Benchmark for Cs4Zn3F10 (Cmce)

Volume
- measured: 18.35 Å³/atom (293 K, diffraction)
- calculated, r2SCAN: 18.27 Å³/atom